DFT results

## MoWSe3Te in P3m1, trigonal
PBE+D3(BJ) results
average volume per atom: 20.8 Å³ per atom

## alpha-W2GdKO8
PBE+U results
ΔHf: -2.68 eV atom⁻¹

## Cd3SeTe2 in Imm2
r²SCAN results
CBM effective mass: 0.09 m_e

## PtCoFe6 in P4/mmm, tetragonal, (001) plane strained biaxially by +1%, remaining dimensions unchanged
GGA-PBEsol results
total magnetic moment per atom: 2.28 μB per atom

## WNbSe4, two-dimensional crystal, +0.5% in-plane biaxial strain
MACE-MPA-0 (machine-learned potential) results
E_strained − E_unstrained: 0.723 meV/atom
mean normal membrane stress (tension positive): 0.691 N/m

## AlScN2 in P3m1, trigonal, under 6 GPa pressure
HSE results
calculated bandgap energy: 4.54 eV

## vacancy-ordered double perovskite SnCs2Cl6 in Fm-3m, cubic, uniaxial strain ∥ [001]: +2.4%, transverse dimensions constant
WC results
calculated bandgap energy: 2.60 eV
expt.: unstrained SnCs2Cl6 (cubic vacancy-ordered double perovskite, Fm-3m): optical gap 3.97 eV (powder, UV-visible reflectance/absorption)

## Ti2ZrSi2 in I4/mmm
GGA-PBEsol results
c-axis resistivity–mean free path product: 30.02 10⁻¹⁶ Ω m²

## InKP2S7 in C2, monoclinic, biaxial ε∥ = -3%, (010) plane
HSE06@PBE results
calculated bandgap energy: 3.13 eV

## TaAlCa2O6 in I4/m, tetragonal, under 8 GPa pressure
RPBE results
CBM effective mass: 1.26 m_e

## FeMgO2 in Pmmm, orthorhombic, biaxial ε∥ = +0.5%, (001) plane
LDA results
remark: doubtful
density of states within about 0.4 eV of the Fermi energy: 0.698 states/eV per atom

## Ru6NbAl in P4/mmm, tetragonal, biaxial ε∥ = +2.4%, (001) plane
PET-OMat-S (machine-learned potential) results
E_strained − E_unstrained: 10.29 meV/atom
average in-plane stress (tensile positive): 4.765 GPa

## Al4ZnCdO8 in F-43m, cubic, uniaxially strained by +1.5% along [110]
GGA-PBE results
E_strained − E_unstrained: 1.449 meV/atom
stress along the uniaxial loading direction (positive for tension): 3.159 GPa

## AlGa2As2Sb in P3m1, trigonal, uniaxially strained by +1% along [11-20]
PET-OMat-S (machine-learned potential) results
lowest zone-center optical phonon frequency (negative if imaginary): 46.08 cm-1

## AlGaLi2O4 in C2/m, monoclinic, (001) plane strained biaxially by +2%, remaining dimensions unchanged
PBE+D3 results
E_strained − E_unstrained: 6.369 meV/atom
average in-plane stress (tensile positive): 5.689 GPa

## trigonal Te in P3221
WC results
lowest zone-center optical phonon frequency (negative if imaginary): 70.85 cm-1